DFT results

Task: estimate the RPA, on RPBE's structures result for the (101) surface of Ni3Ga2Si4 [#71] (sites: 2).
Answer: adsorption energy of H in the RPA -0.20 eV, adsorption energy of CO in the RPA -0.43 eV and adsorption energy of H less that of CO in the RPA 0.22 eV

Task: estimate the r²SCAN+rVV10 result for the (01-18) surface of GdCd7Zn8SbTe7Se8 [#160] (remark: may be polar).
Answer: surface energy 0.5 J/m²

Q: What does r2SCAN give for LiMgTiSbO6 [R3]?
A: The formation energy is -2.5 eV per atom.

Task: estimate the an optimally tuned hybrid with spin-orbit coupling result for NiAs-type barium oxide [#194].
Answer: computed band gap 4.4 eV
In the lab, BaO (Fm-3m) shows a band gap of 3.95 eV.

Task: estimate the r2SCAN result for BiTcO5 [#19].
Answer: net magnetic moment 0.0 μB per atom

Task: estimate the r2SCAN result for TcIr3 [#221].
Answer: bulk modulus 372 GPa

Q: What does r2SCAN give for Cs2RbAl3Si3 [#193]?
A: The net magnetic moment is 0.0 μB per atom.

Task: estimate the r2SCAN result for Co6GeSi [I41/amd].
Answer: net magnetic moment 1.1 μB per atom

Q: What does HSE06 give for Al2GeTe [#122]?
A: The complexity factor of the holes in HSE06 is 0.8, the hole mass in HSE06, in the lightest direction is 0.40 mₑ, the hole mass in HSE06, in the heaviest direction is 0.59 mₑ, the least vertical distance from the holes' band to the next, near its edge, in HSE06 is 0.08 eV, the assured complexity factor of the holes in HSE06 is 0.8 and the assured density-of-states mass of the holes in HSE06 is 0.39 mₑ.

Q: What does r²SCAN+rVV10 give for Rb3Sr2TaO6 [#12]?
A: The density is 5.72 g/cm³, the energy above competing phases is 2 meV/atom and the cohesive energy is 5.30 eV/atom.

Task: estimate the r2SCAN result for Pr12Ni6Tl [#204].
Answer: volume 27 Å³ per atom

Task: estimate the HSE06 result for ordered InSb0.5As0.5 [#19].
Answer: computed least direct gap 0.66 eV and computed band gap with spin-orbit coupling 0.52 eV
Measurements on InSb0.5As0.5 (alloy, zinc blende, F-43m) find a band gap of 0.11 eV (film, 5 K, magneto-infrared transmission).